CaSiO$_{3}$ (space group R$\bar{3}$c)
functional: PBEsol
modulus of rigidity (Hill average): 35.03 GPa
VRH-averaged elastic modulus E: 91.24 GPa
elastic tensor component C$_{11}$: 168.8 GPa
elastic tensor component C$_{12}$: 65.80 GPa
elastic tensor component C$_{13}$: 47.28 GPa

Ge$_{3}$C (space group P$\bar{4}$m2)
functional: PET-OMAD-S (machine-learned potential)
modulus of rigidity (Hill average): 57.45 GPa
VRH-averaged elastic modulus E: 145.4 GPa
elastic tensor component C$_{11}$: 168.7 GPa
elastic tensor component C$_{12}$: 61.88 GPa
elastic tensor component C$_{13}$: 74.49 GPa
elastic tensor component C$_{33}$: 170.9 GPa

ordered In$_{0.25}$Ga$_{0.5}$Al$_{0.25}$P (space group P$\bar{4}$2m)
functional: PET-OMAD-S (machine-learned potential)
modulus of rigidity (Hill average): 38.35 GPa
VRH-averaged elastic modulus E: 98.47 GPa
elastic tensor component C$_{11}$: 108.6 GPa
elastic tensor component C$_{12}$: 58.43 GPa
elastic tensor component C$_{13}$: 59.23 GPa
elastic tensor component C$_{33}$: 112.4 GPa

RuB$_{2}$ (space group Fddd)
functional: PET-OMAD-S (machine-learned potential)
modulus of rigidity (Hill average): 179.6 GPa
VRH-averaged elastic modulus E: 447.3 GPa
ν (Hill average): 0.246
longitudinal wave velocity of the polycrystalline aggregate: 8.284 km/s
polycrystalline transverse sound velocity: 4.811 km/s
θ$_{D}$ from elastic constants: 771.2 K
observed: RuB2 (Pmmn): Young's modulus = 366 GPa (polycrystal, nanoindentation); RuB2 (orthorhombic layered, puckered boron honeycomb, Pmmn): Debye temperature = 720 K (calorimetric, low-temperature heat capacity)